AlIn3AsSb3 in R3m, No. 160 by PET-OMAD-S+D3(BJ) (machine-learned potential) -> bulk modulus 52 GPa
LiGe2N3 in Cmc2_1, No. 36, Sb-for-Ge substitution, on 1 of 12 sublattice sites by HSE06+D3(BJ) -> calculated widest gap near the Fermi level 2.263 eV, calculated gap between filled and empty levels 0.917 eV, net spin moment of the cell 0.996 μB, largest spin moment on one atom 0.229 μB [expt.: undoped LiGe2N3 (Cmc21): band gap = 4.16 eV]
Sc2PCl2I, two-dimensional structure by HSE06 -> ionization potential 4.97 eV
carbon, two-dimensional structure by PBE+D3(BJ) -> work function 4.28 eV
WMoGe2Si2 in C2/m, (110) surface, 9.0 Å film by PBEsol -> work function 4.95 eV
iron in I4/mmm, No. 139, neutral H interstitial, relative to the pure elements, supercell of 32 atoms by PBE -> formation energy 0.19 eV
La2TaNbO8 in C2 by HSE06@PBE -> calculated widest gap near the Fermi level 5.753 eV, calculated gap between filled and empty levels 5.753 eV
NbCoNiSi2 in I-4m2, No. 119 by PBE -> net magnetic moment 0.04 μB per atom
VWN2 in Pmm2 by revPBE -> density of states within about 0.4 eV of the Fermi level 0.457 states/eV per atom
WMoTe4 in Pmma, No. 51, two-dimensional structure, 2 layers thick by rev-vdW-DF2 -> mean distance to the nearest neighbour 2.731 Å, height between the outermost atoms 10.67 Å, mean spacing of the layers 7.035 Å
Sn2GeSi3N8 in Pm, No. 6, neutral Sn vacancy (site 2 of 2), cell size N_atoms = 28 by PBE -> net spin moment of the cell 4 μB, largest spin moment on one atom 0.550 μB
beta-tin nitride, (0001) facet, thickness t = 3.5 Å by PBE+D3 -> ionization potential 6.05 eV [expt.: Sn3N4 (Fd-3m): ionisation energy = 5.9 eV (film)]
diamond cubic tin by LDA -> volume 34.3 Å³ per atom [expt.: volume = 34.19 Å³/atom (diffraction)]
HfTiSi4 in Amm2, No. 38, Ga-for-Si substitution (site 3 of 4), Ga doping level: 12.5% by PBEsol -> density of states within about 0.4 eV of the Fermi level 0.247 states/eV per atom
wurtzite CdTe in P63mc, (11-20) surface, 4.7 Å film by HSE06@PBE -> electron affinity 3.17 eV [expt.: CdTe (F-43m): electron affinity = 4.28 eV]
NaCl-type calcium sulfide, Bi-for-S substitution, Bi doping level: 6.25% by r2SCAN0+D4 -> calculated widest gap near the Fermi level 2.321 eV, calculated gap between filled and empty levels 0.000 eV, net spin moment of the cell 1 μB, largest spin moment on one atom 0.338 μB [expt.: undoped CaS (Fm-3m): band gap = 4.4 eV]
SnSe2 in I-42d, (110) surface, 17.8 Å film by r2SCAN -> electron affinity 4.82 eV [expt.: SnSe2 (P-3m1): electron affinity = 5.18 eV (n-type)]
AgCoO2 in R-3m by HSE06 -> calculated widest gap near the Fermi level 2.612 eV, calculated gap between filled and empty levels 2.612 eV
hexagonal-diamond germanium, (0001) facet, 6.6 Å layer with hydrogen surface passivation by HSE03 -> ionization potential 4.71 eV
SnGeSe4 in I-4, No. 82, Ga-for-Sn substitution, on 1 of 5 sublattice sites by PBE -> substitution energy 0.32 eV
In3GaTe2Se2 in Cm, sheet, 2 layers by HSE06 -> calculated smallest direct gap 1.567 eV
CdMg3Zn2Se6 in P3m1 by r2SCAN+D4 -> hole mass (harmonic mean over directions) 0.526 m_e, energy of mixing from CdZn5Se6 and CdMg5Se6 in the P3m1 structure 14.09 meV/atom
GaAl3As2SbP in Pm, No. 6, neutral Al vacancy (next to 3 As and 1 Sb), cell size N_atoms = 32 by PBEsol -> calculated gap between filled and empty levels 0.000 eV
InGaN2 in R-3m, No. 166, (10-10) facet, thickness t = 3.7 Å by PBE -> mean distance to the nearest neighbour 2.043 Å, distance between the film's outermost nuclei 3.755 Å, shortest distance between two atoms 1.936 Å
CdZn3O4 in P3m1, Cu substituting for Zn (site 2 of 3), 1 in 12 by PET-OMat-S (machine-learned potential) -> substitution energy 2.47 eV
C14 Mg2Y, (10-10) facet, thickness t = 5.2 Å by PBE -> calculated band gap 0.00 eV
Si2GeO6 in C2, No. 5 by r2SCAN0 -> calculated band gap 7.89 eV
Co7Al9 in Pm-3m, No. 221, Zn-for-Al substitution (next to 7 Al and 7 Co), on 1 of 18 sublattice sites by PBEsol -> substitution energy 0.85 eV
ZrPtGe2 in Pmn2_1, No. 31, (010) facet, thickness t = 6.2 Å by PBEsol -> calculated band gap 0.00 eV
WMoO6 in Pm, No. 6, two-dimensional structure, 2 layers thick by rVV10 -> cleavage energy 0.47 J/m²
Al2NP in R-3m by PBEsol -> volume 11.8 Å³ per atom
hexagonal iron germanide in P6/mmm, No. 191, (10-10) facet, thickness t = 10.0 Å by PBE -> work function 4.40 eV